crystal	space group	system	measured	theory	remark	result
MnCo4Ni4	I4/mmm	(100) surface, 3.7 Å film	-	HSE06	doubtful	magnetic moment per atom 1.70 μ_B/atom
ordered GaAs0.6Sb0.4	Cm, #8	tellurium incorporated on the antimony sublattice (TeSb), 1 in every 6 substituted	-	LDA	doubtful: it includes the strain energy of another functional's geometry	energy of substitution 0.33 eV
BaTiN2	P4/nmm, #129	neutral interstitial hydrogen (H_i), 32 atoms/cell	-	mBEEF	-	computed largest Eg near the Fermi energy 1.033 eV; computed highest occupied to lowest unoccupied eigenvalue gap 0.000 eV
PdPt3Ge2	Pmc21, #26	-	-	LDA	-	DOS near EF (about ±0.4 eV) 0.209 states/eV per atom
Fe5WSi4	-	(110) thin film, thickness t ≈ 8 Å (ordered-cell indices), Cr substitution at the outermost Fe sites	-	PBEsol	doubtful	magnetic moment per atom 0.18 μ_B/atom
layered perovskite Sr2RuO4	I4/mmm	-	-	PBEsol	-	DOS near EF (about ±0.4 eV) 0.457 states/eV per atom
TiSnS4	P3m1, #156	neutral vacant tin site (VSn) (site 2 of 2), 36 atoms/cell	-	r²SCAN+D3(BJ)	-	average outward displacement of the defect's nearest neighbors -0.043 Å; displacement d_max of the most displaced host atom 0.067 Å
Sc9NbGe6	P-6, #174	dopants close together	-	PBEsol	-	pair association energy (negative favors association) -0.379 eV
Hf2Ti2SSe7	P3m1, #156	neutral titanium-on-hafnium antisite defect (TiHf) (next to 3 S and 3 Se), supercell size: 36 atoms, reference: pure elements	-	PET-OMAD-S (machine-learned potential)	doubtful: it includes the strain energy of another functional's geometry	defect formation enthalpy ΔHf 0.80 eV
Ca2Ni4AlGa3	C222	-	-	HSE06	doubtful: it includes the strain energy of another functional's geometry	E_form -0.38 eV/atom
Ni4AgIn	F-43m	Fe substituting for Ni, 1 in 16	-	PBEsol	-	cell parameter a 6.768 Å; average distance from the impurity site to the 6 nearest atoms 2.361 Å
Hg3Zn2Te5	R3m	-	-	Stillinger-Weber (force field)	-	G_Hill 16.51 GPa; Hill-averaged Young's modulus 44.36 GPa; C11 75.73 GPa; C12 37.52 GPa; C13 32.56 GPa; C33 68.48 GPa
MgMnF4	C2/c	(010) surface, 10.8 Å film	-	HSE06	-	mean nearest-neighbour distance 1.975 Å; distance between the top and bottom atomic planes of the slab 9.853 Å; minimum interatomic distance 1.944 Å
Pd4As(001) slab	P-421c, #114	11.3 Å thin film	-	r²SCAN	-	vacuum work function 4.72 eV
Cd2ZnS2Te	Imm2, #44	-	-	PBEsol	without LO-TO splitting	ω_max(Γ) 279 cm⁻¹
Sc5Si2Te2	-	(001) film, about 11 Å thick (on the ordered crystal's own axes)	-	PBEsol	-	vacuum work function 2.94 eV
CsPdBr3(010) slab	C2/m, #12	5.4 Å thin film	-	PBEsol	-	surface energy σ 0.05 J m-2
TaPd(100) slab	P4/nmm, #129	9.8 Å thin film	-	PBEsol	-	surface energy σ 2.78 J m-2
Cd4ZnSe2Te3(11-20) slab	R3m, #160	8.8 Å thin film	-	HSE06	-	electron affinity 3.76 eV
CaMn2SnO6	R3, #146	gallium incorporated on the tin sublattice (GaSn), 1 in every 4 substituted	-	HSE06	doubtful: it includes the strain energy of another functional's geometry	energy of substitution 0.75 eV
Pd15AuIn4	P4/mmm	neutral Au-on-Pd antisite (site 1 of 6), 40-atom cell, from the pure elements	-	PBEsol	doubtful	defect formation enthalpy ΔHf -0.14 eV
beta-magnesium molybdate	-	nickel incorporated on the molybdenum sublattice (NiMo) (site 2 of 2), 1 in every 4 substituted	MgMoO4 (C2/m): optical gap 4.97 eV (the energy at which the edge's Urbach tails converge, from 100 to 500 K, by optical absorption, on a single crystal)	DSH	-	computed largest Eg near the Fermi energy 5.779 eV; computed highest occupied to lowest unoccupied eigenvalue gap 5.779 eV; total spin moment ms of the cell 4 μ_B; largest local spin magnetic moment μ_spin 0.993 μ_B
CuAl2-type iron digermanide	-	platinum incorporated on the iron sublattice (PtFe), 1 in every 8 substituted	-	r²SCAN+rVV10	-	DOS near EF (about ±0.4 eV) 0.431 states/eV per atom; spin polarization ratio near the Fermi energy -16.45 %; total spin moment ms of the cell 10.72 μ_B; largest local spin magnetic moment μ_spin 2.235 μ_B
Mo3VSe8	P-6m2, #187	neutral vacant molybdenum site (Va_Mo) (site 1 of 2), 36 atoms/cell	-	r²SCAN+rVV10	-	average outward displacement of the defect's nearest neighbors 0.003 Å; displacement d_max of the most displaced host atom 0.054 Å
K2AlGaSe4	C2, #5	-	-	PET-OMat-S+D3(BJ) (machine-learned potential)	-	E_form -1.03 eV/atom
AuAg	Pmma, #51	-	-	r²SCAN	-	cell parameter a 4.825 Å; b lattice parameter 2.854 Å; unit-cell parameter c 5.060 Å; D_calc 14.53 g/cc; mean nearest-neighbour distance 2.854 Å; minimum interatomic distance 2.854 Å
HfSeH2	R-3m, #166	two-dimensional crystal, 1L	-	MACE-MPA-0+D3(BJ) (machine-learned potential)	-	cleaving energy 0.68 J m-2
scheelite-type calcium molybdenum oxide	-	phosphorus incorporated on the oxygen sublattice (PO), 1 in every 16 substituted	-	HSE06	-	energy of substitution 6.40 eV
Cs2RbGaF6	Fm-3m, #225	-	-	DSH	-	computed largest Eg near the Fermi energy 12.31 eV; computed highest occupied to lowest unoccupied eigenvalue gap 12.31 eV
Ta2IrAl3	P63/mmc	neutral Ir-on-Al antisite, 36-atom cell, from the pure elements	-	PBEsol	-	defect formation enthalpy ΔHf -0.22 eV
alpha-ditantalum carbide	P-3m1, #164	ruthenium incorporated on the tantalum sublattice (RuTa), 1 in every 18 substituted	-	r²SCAN+SOC	-	energy of substitution 1.94 eV
ScZr5Rh6(010) slab	Cmmm, #65	13.8 Å thin film	-	r²SCAN+SOC	-	vacuum work function 3.95 eV